Calculated properties

Compound & Space group & System & Theory & Remark & Result & experiment \\
\hline
Y$_2$Sc$_2$As$_3$S & No. 65 & - & WC & - & density of states within about 0.4 eV of the Fermi level 0.276 states/eV per atom & - \\
AuPt$_2$Zn & No. 119 & - & r2SCAN & - & density of states within about 0.2 eV of the Fermi level 0.527 states/eV per atom; mean Fermi velocity 4.773 10⁵ m/s & - \\
AuMg$_4$ & No. 139 & - & PBEsol & without LO-TO splitting & top optical phonon 273 cm-1 & - \\
BaAg2S2 & I41/amd & - & PET-OMAD-S (machine-learned potential) & - & energy of formation -0.9 eV/atom & - \\
In$_3$AlP$_4$ & No. 121 & -1.6% equibiaxial strain in (100) & r2SCAN & - & static permittivity 12 & - \\
MgZn$_5$O$_6$ & No. 164 & P = 12 GPa & PBEsol & - & lowest optical phonon at the zone centre (negative if imaginary) 76.08 cm⁻¹; mean electronic relative permittivity 4.791; long-wavelength refractive index (mean over directions) 2.189; birefringence (extraordinary less ordinary index) -0.023 & - \\
ZrCoNiSi2 & I-4m2 & -1% uniaxial strain along [001] & PET-OMat-S (machine-learned potential) & - & volume 14 Å³/atom & - \\
MgPb2Ge2S5 & R3m & - & r2SCAN & - & volume 22 Å³/atom & - \\
NbRuRhPt & No. 47 & - & r2SCAN & - & electron-phonon coupling constant λ 0.262; electrons' mean free path at 300 K 12.67 nm & - \\
B$_3$PAsSb & No. 156 & -0.75% equibiaxial strain in (0001) & MS-B86bl & - & volume 14 Å³/atom & - \\
Mo3CP2 & R32 & - & r2SCAN & - & bulk modulus 259 GPa & - \\
Al$_3$PAs$_2$ & No. 186 & - & LAK & - & calculated band gap 2.3 eV & - \\
Ca$_5$B$_3$O$_9$F & No. 8 & P = 2 GPa & r2SCAN & - & static permittivity 11 & - \\
LiFeF$_6$ & No. 148 & - & PET-OMat-S (machine-learned potential) & - & bulk modulus 22 GPa & - \\
B3 MgTe & - & - & LDA & - & calculated band gap 2.4 eV & band gap = 3.6 eV \\
ScGaN$_2$ & No. 10 & - & OFR2 & - & volume 10 Å³/atom & - \\
Rb$_2$SeI$_4$ & No. 139 & - & optB88-vdW & - & mean electron mass 0.48 m_e & - \\
BaAgGa$_3$ & No. 107 & +2.4% equibiaxial strain in (001) & r2SCAN+D3(BJ) & doubtful & density of states within about 0.2 eV of the Fermi level 0.411 states/eV per atom; energy relative to the unstrained cell 5.598 meV/atom & - \\
HfNbV$_4$ & No. 216 & - & LDA & - & volume 15 Å³/atom & - \\
ZnInGaSnN$_4$ & No. 6 & - & HSE06 & - & calculated smallest direct gap 0.714 eV & - \\
CsRbLiRhBr$_6$ & No. 156 & -1.5% equibiaxial strain in (11$\bar{2}$0) & B3PW91 & - & calculated smallest direct gap 3.266 eV & - \\
Mg$_3$Zn$_4$S$_5$Se$_2$ & No. 160 & +2.4% [0001]/[11$\bar{2}$0] shear strain & PBEsol & - & energy relative to the unstrained cell 0.628 meV/atom; shear stress 0.387 GPa & - \\
La$_4$S$_4$TeSe & No. 12 & - & DD-r2SCANH & - & calculated band gap 3.4 eV & - \\
Pt5SnP & P4/mmm & - & HSE06 & without LO-TO splitting & top optical phonon 354 cm-1 & - \\
NiAlGa & No. 38 & lattice parameters set to NiZnGa values & r2SCAN & - & density of states within about 0.2 eV of the Fermi level 0.352 states/eV per atom & - \\
Ca$_2$Mg$_4$Te$_5$S & No. 12 & - & HSE06 & - & calculated band gap 1.8 eV & - \\
AlGaN$_2$ & No. 160 & +1.6% equibiaxial strain in (0001), other strain components zero & PET-OMAD-S+D3(BJ) (machine-learned potential) & - & energy relative to the unstrained cell 8.198 meV/atom; mean in-plane stress, positive in tension 7.362 GPa & - \\
MgFeO$_2$ & No. 123 & - & SOGGA & - & net moment 1.0 μB/atom & - \\
KTiF5 & Immm & - & BLYP+U & - & volume 19 Å³/atom & - \\
Na$_3$UO$_4$ & No. 139 & - & r2SCAN+SOC & - & largest spin moment on one atom 1.051 μB; largest orbital moment on one atom, in size 0.478 μB & - \\
Mg$_3$Sc$_4$Ir & No. 123 & - & HSE06 & doubtful: the average over energy may be far from the value at the Fermi level itself, and can even change the other way & density of states within about 0.2 eV of the Fermi level 0.362 states/eV per atom & - \\
SnSiO$_4$ & No. 17 & - & r2SCAN+rVV10 & - & hole mass (harmonic mean over directions) 3.098 m_e & - \\